Crystal & Symmetry & System & Theory & Remark & Result & lab value \\
\hline
Ag6BiSbS4Se4 & P1 & - & MVS & doubtful: the gap is so narrow that the bands may be crossed or inverted & computed electronic band gap 0.03 eV & - \\
Cd5S3SeTe & #160 & under 4 GPa & r2SCAN & - & mean atomic volume 21.3 Å^3/atom & - \\
β-germanium nitride & #176 & biaxial ε∥ = +2%, (11-20) plane & r2SCAN & - & computed electronic band gap 2.32 eV & - \\
epsilon-tricobalt nitride & - & - & PBEsol+DMFT & - & largest long-lived d-shell local moment in the paramagnetic state 0.513 Bohr magnetons; maximum equal-time d-shell moment 1.554 Bohr magnetons; quasi-particle mass in units of the bare band mass 2.044 & - \\
Rh6FeIr & #164 & - & BEEF-vdW & - & computed electronic band gap 0.00 eV & - \\
Co3Rh5 & P4/mmm & - & PBEsol & - & formation energy per atom 0.07 eV per atom & - \\
Mo2InGaO8 & #44 & +1.5% [001]/[010] shear strain & PBEsol+DMFT & - & largest long-lived d-shell local moment in the paramagnetic state 1.373 Bohr magnetons; maximum equal-time d-shell moment 1.962 Bohr magnetons & - \\
LuNiZn4 & #216 & in the LuRuZn4 lattice & rMS-RPBEl & - & near-Fermi-level density of states (DOS, window half-width ≈ 0.2 eV) 0.597 states/eV per atom & - \\
Fe7TlN2 & P4/mmm & - & SCAN & doubtful & mean atomic volume 11.9 Å^3/atom & - \\
MgAl2SnO6 & P-3m1 & at 3 GPa & HSE06+D3 & - & computed electronic band gap 1.67 eV & - \\
TiAu4 & #87 & - & TPSS & - & near-Fermi-level density of states (DOS, window half-width ≈ 0.2 eV) 0.694 states/eV per atom & - \\
BaYPdNiO5 & #99 & - & PET-OMat-S (machine-learned potential) & - & mean atomic volume 13.6 Å^3/atom & - \\
ZrW2MoSi4 & C2/m & - & MACE-MPA-0 (machine-learned potential) & doubtful: it relaxed to a cell whose proportions differ from the given one's by over 8% & polycrystalline shear modulus in the Voigt-Reuss-Hill approximation 34.65 GPa; VRH Young's modulus 97.59 GPa; Hill-averaged Poisson ratio 0.408; longitudinal sound speed in the polycrystalline material 5.022 km s⁻¹; transverse acoustic velocity vT in polycrystalline form 1.979 km s⁻¹; elastic-constant Debye temperature TD 266.9 K & - \\
Cs2AlH4F & #123 & - & r²SCAN+D3(BJ) & - & formation energy per atom -0.96 eV per atom & - \\
Mo2RhPt & #65 & - & SCAN+rVV10 & - & mean atomic volume 14.5 Å^3/atom & - \\
V2Au & #12 & - & HISS & - & near-Fermi-level density of states (DOS, window half-width ≈ 0.2 eV) 0.516 states/eV per atom & - \\
Ti4Cr3C2N5 & R3m & - & SevenNet-0 (machine-learned potential) & - & lowest q = 0 optical phonon frequency ν_opt (minus sign if imaginary) -92.10 cm⁻¹ & - \\
Mo5Cu2 & C2/m & - & optB88-vdW & doubtful: it includes the strain energy of another functional's geometry & formation energy per atom 0.31 eV per atom & - \\
Nd2FeNiO6 & P4/mmm & - & PBEsol & - & mean atomic volume 10.6 Å^3/atom & - \\
CaHfN2 & #129 & - & r2SCAN & - & mean atomic volume 15.7 Å^3/atom & - \\
BeHg3SeTe3 & #38 & under 2 GPa & r2SCAN & - & threshold energy for strong absorption (10 per micrometer) 1.810 eV; optical reflectivity at a wavelength of 589 nm 36.86 %; RI at 589 nm 3.770; optical constant k at λ = 589 nm 1.064; RI at 193 nm 1.875; optical constant k at λ = 193 nm 2.065 & - \\
NiAg5 & #65 & - & EAM (force field) & - & mean atomic volume 16.3 Å^3/atom & - \\
ScTaCo4Ga2 & #187 & - & HISS & - & net magnetization 0.85 μ_B/atom & - \\
CuHg2GaSe3S & #9 & - & MACE-MPA-0 (machine-learned potential) & - & transverse acoustic velocity vT in polycrystalline form 1.644 km s⁻¹; elastic-constant Debye temperature TD 186.4 K & - \\
HgB2C8N8 & #164 & in the ZnB2C8N8 lattice & rev-vdW-DF2 & - & polycrystalline shear modulus in the Voigt-Reuss-Hill approximation 5.18 GPa; VRH Young's modulus 14.67 GPa; elastic constant C11 33.90 GPa; elastic constant C12 24.72 GPa; elastic constant C13 25.15 GPa & - \\
MoRu3Ni2 & #38 & ε_[100] = +1%, uniaxial & r2SCAN & - & mean atomic volume 13.0 Å^3/atom & - \\
Co8Mn3FeGa4 & #221 & - & LDA & doubtful: it includes the strain energy of another functional's geometry & formation energy per atom -0.22 eV per atom & - \\
lithium tetraselenophosphate & #31 & -2.4% biaxial strain parallel to (010), zero out-of-plane strain & rMS-RPBEl & doubtful & hole effective mass (harmonic mean over directions) 1.303 m_e & - \\
Cu2GeSe3 & Cc & +0.5% uniaxial strain along [100] & PBEsol & - & computed electronic band gap 0.00 eV & unstrained Cu2GeSe3 (Cc): band gap = 0.81 eV (300 K, optical absorption edge) \\
ZnBi2O6 & Pnnm & - & r2SCAN & doubtful: two programs disagree under PBEsol & median optical excitation energy 3.364 eV & - \\
MoNbAs3 & #12 & - & PET-OMAD-S (machine-learned potential) & - & mean atomic volume 17.8 Å^3/atom & - \\
In3GaP2As2 & Cmm2 & - & r2SCAN & - & mean atomic volume 25.6 Å^3/atom & - \\